Computed values

With G0W0@r2SCAN, we obtain for Na$_2$LiPS$_4$ (space group I-42m) a least direct gap by G0W0 from r2SCAN of 4.32 eV and an excess of the least direct gap over the band gap by G0W0 from r2SCAN of 0.00 eV.

With G0W0@r2SCAN, we obtain for GaAl2AsS3 (space group Cm) (start: r²SCAN) a least direct gap by G0W0 from r2SCAN of 2.84 eV and an excess of the least direct gap over the band gap by G0W0 from r2SCAN of 0.15 eV.

As measured, InS (β, orthorhombic) has a smallest direct gap of 2.58 eV. With G0W0@r2SCAN, we obtain for InS (space group R3m) (start: r²SCAN) a least direct gap by G0W0 from r2SCAN of 1.83 eV and an excess of the least direct gap over the band gap by G0W0 from r2SCAN of 0.00 eV.

With G0W0@r2SCAN, we obtain for La2SnBr2 (space group R-3m) a least direct gap by G0W0 from r2SCAN of 0.77 eV and an excess of the least direct gap over the band gap by G0W0 from r2SCAN of 0.36 eV.

Experiment gives MoTe2 (P63/mmc) a smallest direct gap of 1.03 eV (room-temperature photoluminescence). With G0W0@r2SCAN, we obtain for 2H-molybdenum ditelluride (start: r²SCAN) a least direct gap by G0W0 from r2SCAN of 1.30 eV and an excess of the least direct gap over the band gap by G0W0 from r2SCAN of 0.22 eV.

With G0W0@r2SCAN, we obtain for sodium yttrium sulfide (NaYS$_2$) (space group R-3m) a least direct gap by G0W0 from r2SCAN of 4.91 eV and an excess of the least direct gap over the band gap by G0W0 from r2SCAN of 0.89 eV.

With G0W0@r2SCAN, we obtain for K$_2$Be$_2$TeS$_4$ (space group C2/m) (start: r²SCAN) a least direct gap by G0W0 from r2SCAN of 3.29 eV and an excess of the least direct gap over the band gap by G0W0 from r2SCAN of 0.13 eV.

With G0W0@r2SCAN, we obtain for matlockite-type SrClF (space group P4/nmm) a least direct gap by G0W0 from r2SCAN of 9.29 eV and an excess of the least direct gap over the band gap by G0W0 from r2SCAN of 0.00 eV.

Calculations on Na$_5$H(OH)$_4$ (space group C2) with G0W0@r2SCAN yield a least direct gap by G0W0 from r2SCAN of 7.72 eV and an excess of the least direct gap over the band gap by G0W0 from r2SCAN of 0.56 eV.

Calculations on AuCN (space group P6mm) with G0W0@r2SCAN yield a least direct gap by G0W0 from r2SCAN of 2.94 eV and an excess of the least direct gap over the band gap by G0W0 from r2SCAN of 0.42 eV.

As measured, ZnF2 (P42/mnm) has a band gap of 7.0 eV. With G0W0@r2SCAN, we obtain for zinc fluoride (ZnF$_2$) (space group Pbcn) a least direct gap by G0W0 from r2SCAN of 8.07 eV and an excess of the least direct gap over the band gap by G0W0 from r2SCAN of 0.02 eV.

Calculations on Sr$_3$As$_{10}$P$_4$ (space group P2$_1$/c) (start: r²SCAN) with G0W0@r2SCAN yield a least direct gap by G0W0 from r2SCAN of 2.07 eV and an excess of the least direct gap over the band gap by G0W0 from r2SCAN of 0.03 eV.

Calculations on AsTeI (space group P3m1) (start: r²SCAN) with G0W0@r2SCAN yield a least direct gap by G0W0 from r2SCAN of 1.55 eV and an excess of the least direct gap over the band gap by G0W0 from r2SCAN of 0.10 eV.

Calculations on Cd3SCl4 (space group R3m) (start: r²SCAN) with G0W0@r2SCAN yield a least direct gap by G0W0 from r2SCAN of 3.40 eV and an excess of the least direct gap over the band gap by G0W0 from r2SCAN of 0.00 eV.

With G0W0@r2SCAN, we obtain for NaSrSb (space group Pnma) a least direct gap by G0W0 from r2SCAN of 2.19 eV and an excess of the least direct gap over the band gap by G0W0 from r2SCAN of 0.03 eV.

In the lab, LiTaO3 (R3c) shows a smallest direct gap of 4.9 eV (298 K). Calculations on LiNbO3-type lithium tantalate with G0W0@r2SCAN yield a least direct gap by G0W0 from r2SCAN of 5.93 eV and an excess of the least direct gap over the band gap by G0W0 from r2SCAN of 0.03 eV.

Calculations on lithium magnesium borate (LiMgBO$_3$) (space group C2/c) with G0W0@r2SCAN yield a least direct gap by G0W0 from r2SCAN of 8.51 eV and an excess of the least direct gap over the band gap by G0W0 from r2SCAN of 0.06 eV.

Calculations on RbHTeO$_3$ (space group Pc) with G0W0@r2SCAN yield a least direct gap by G0W0 from r2SCAN of 5.48 eV and an excess of the least direct gap over the band gap by G0W0 from r2SCAN of 0.00 eV.

Calculations on LiCaLaN2 (space group P3m1) with G0W0@r2SCAN yield a least direct gap by G0W0 from r2SCAN of 2.67 eV and an excess of the least direct gap over the band gap by G0W0 from r2SCAN of 0.00 eV.

With G0W0@r2SCAN, we obtain for YOBr$_3$ (space group Cmc2$_1$) (start: r²SCAN) a least direct gap by G0W0 from r2SCAN of 3.35 eV and an excess of the least direct gap over the band gap by G0W0 from r2SCAN of 0.00 eV.

Calculations on GaRhO3 (space group R-3) (start: r²SCAN) with G0W0@r2SCAN yield a least direct gap by G0W0 from r2SCAN of 3.01 eV and an excess of the least direct gap over the band gap by G0W0 from r2SCAN of 0.05 eV.

With G0W0@r2SCAN, we obtain for ZnWO4 (space group P2/c) a least direct gap by G0W0 from r2SCAN of 4.58 eV and an excess of the least direct gap over the band gap by G0W0 from r2SCAN of 0.00 eV.

With G0W0@r2SCAN, we obtain for RbVCl$_6$ (space group R-3) (start: r²SCAN) a least direct gap by G0W0 from r2SCAN of 2.19 eV and an excess of the least direct gap over the band gap by G0W0 from r2SCAN of 0.04 eV.

Calculations on LiGe$_2$As$_3$ (space group Cc) (start: r²SCAN) with G0W0@r2SCAN yield a least direct gap by G0W0 from r2SCAN of 1.10 eV and an excess of the least direct gap over the band gap by G0W0 from r2SCAN of 0.23 eV.

Calculations on Ca3Mg2P8 (space group C2/m) with G0W0@r2SCAN yield a least direct gap by G0W0 from r2SCAN of 1.89 eV and an excess of the least direct gap over the band gap by G0W0 from r2SCAN of 0.03 eV.

Calculations on double perovskite Ba$_2$YSbO$_6$ (space group Fm-3m) (start: r²SCAN) with G0W0@r2SCAN yield a least direct gap by G0W0 from r2SCAN of 6.33 eV and an excess of the least direct gap over the band gap by G0W0 from r2SCAN of 0.00 eV.

With G0W0@r2SCAN, we obtain for MgCd$_3$Se$_4$ (space group I-42m) (start: r²SCAN) a least direct gap by G0W0 from r2SCAN of 2.33 eV and an excess of the least direct gap over the band gap by G0W0 from r2SCAN of 0.00 eV.

Calculations on MgInCl3 (space group R3m) with G0W0@r2SCAN yield a least direct gap by G0W0 from r2SCAN of 5.66 eV and an excess of the least direct gap over the band gap by G0W0 from r2SCAN of 0.00 eV.

With G0W0@r2SCAN, we obtain for K$_3$Y(BO$_3$)$_2$ (space group Pnnm) a least direct gap by G0W0 from r2SCAN of 6.01 eV and an excess of the least direct gap over the band gap by G0W0 from r2SCAN of 0.00 eV.

Calculations on half-Heusler LiCdAs with G0W0@r2SCAN yield a least direct gap by G0W0 from r2SCAN of 0.68 eV and an excess of the least direct gap over the band gap by G0W0 from r2SCAN of 0.00 eV.

With G0W0@r2SCAN, we obtain for dolomite-type BaTi(BO3)2 (space group R-3) (start: r²SCAN) a least direct gap by G0W0 from r2SCAN of 5.00 eV and an excess of the least direct gap over the band gap by G0W0 from r2SCAN of 0.00 eV.

As measured, NaNbO3 (Pbcm) has a smallest direct gap of 4.45 eV (295 K, spectroscopic ellipsometry). With G0W0@r2SCAN, we obtain for rhombohedral sodium niobate (space group R3c) a least direct gap by G0W0 from r2SCAN of 4.60 eV and an excess of the least direct gap over the band gap by G0W0 from r2SCAN of 0.00 eV.